| crystal | symmetry | system | theory | remark | computed minimum direct band gap [eV] | lab value |
|---|---|---|---|---|---|---|
| ordered GeHf0.5Zr0.5O3 | R3m | - | PBE0 | doubtful: the step to a band edge, which was taken from another method's bands, may not hold here | 5.550 | - |
| CdSnGe2N4 | Cm | - | DFT-PBE | - | 0.697 | - |
| columbite TiO2 | - | - | PBEsol0 | - | 4.964 | TiO2 (anatase, I41/amd): smallest direct gap = 3.98 eV (experiment quoted from earlier work) |
| LiH | Fm-3m | - | GW (G0W0@PBEsol) | - | 4.728 | - |
| rock salt MgTe | - | (001) in-plane biaxial strain of +1.5% | GW (G0W0@PBE) | - | 2.986 | unstrained MgTe (F-43m): band gap = 3.6 eV |
| AlBN2 | P-3m1 | - | DFT-HSE06 | - | 3.481 | - |
| Cd3ZnTe4 | Cm | - | DFT-PBE | - | 0.668 | - |
| WMoO6 | P21 | +2.25% uniaxial strain along [100], other dimensions held | HSE06@PBE | - | 3.021 | - |
| CdTe | - | (110) in-plane biaxial strain of -1% | DFT-PBE | - | 0.525 | unstrained CdTe (sphalerite, F-43m): band gap = 1.5 eV (at Γ) |
| ordered W0.5Mo0.5Te2 | P-6m2 | (0001) in-plane biaxial strain of +0.8% | GW (G0W0@PBE) | - | 1.192 | - |
| ordered TiPtSi0.5Ge0.5 | P-4m2 | (001) in-plane biaxial strain of +1.6% | optB88-vdW | - | 0.917 | - |
| Pd2TeSeS2 | Pc | +3.6% uniaxial strain along [001] | DFT-HSE06 | - | 1.832 | - |
| 10H-ZnS | - | uniaxial strain ε = -1.2% along [0001] | DFT-PBE | - | 2.021 | unstrained ZnS (sphalerite, F-43m): band gap = 3.7 eV (0 K) |
| SnPtTi | F-43m | same cell size and shape as TiPtGe | rSCAN | - | 1.919 | - |
| Tl3AsSe3 | R3m | - | HSE06@PBE | - | 1.432 | band gap = 1.3 eV |
| SnPbBr4 | - | two-dimensional (2D) nanosheet | DFT-PBEsol | - | 2.585 | - |
| Ga3PAs2 | P3m1 | +1.5% biaxial strain in the (0001) plane | GW (G0W0@PBEsol) | - | 0.921 | - |
| ordered Si0.25Ge0.75 | P3m1 | (0001) in-plane biaxial strain of +0.75% | PBEsol0 | - | 1.499 | - |
| AlIn2As2Sb | Imm2 | (010) in-plane biaxial strain of +1.2% | DFT-HSE06 | - | 0.770 | - |
| BeLa2Sb2S | P-6m2 | - | DFT-HSE06 | - | 1.118 | - |
| TiZr2SSe5 | Cm | - | DFT-r2SCAN | - | 0.487 | - |
| SnO2 | P6_222 | at p = 4 GPa | PBE0@PBE | - | 4.665 | SnO2 (tetragonal, P42/mnm) at ambient pressure: band gap = 3.6 eV |
| TaSbO5 | Pm | - | AM05 | - | 1.968 | - |
| titanite (TiCaSiO5) | C2/c | (100) in-plane biaxial strain of +4.5% | DFT (LDA) | - | 2.842 | - |